Simulation summary

## Hf₂ZrNi₃PdAs₄ in Pm
DFT (r2SCAN) results
volume: 16 Å³/atom

## CaAg₄In in F4̄3m
DFT (r2SCAN) results
volume: 20 Å³/atom

## Sr2Pt4Ga3As in P-4m2
DFT (r2SCAN) results
volume: 20 Å³/atom

## NaLiNpS₃ in P2₁/m
DFT (r2SCAN) results
volume: 22 Å³/atom

## Y₇CoSe₅ in Cmc2₁
DFT (r2SCAN) results
volume: 25 Å³/atom

## Cs₃VS₄ in Pnma
r2SCAN+rVV10 results
volume: 34 Å³/atom
lab value: volume = 33.38 Å³/atom (153 K, diffraction)

## Cs₂CoMnSe₄ in C2/c
r2SCAN+rVV10 results
volume: 30 Å³/atom

## SrCaCrF₇ in Pnma
r2SCAN+U results
volume: 14 Å³/atom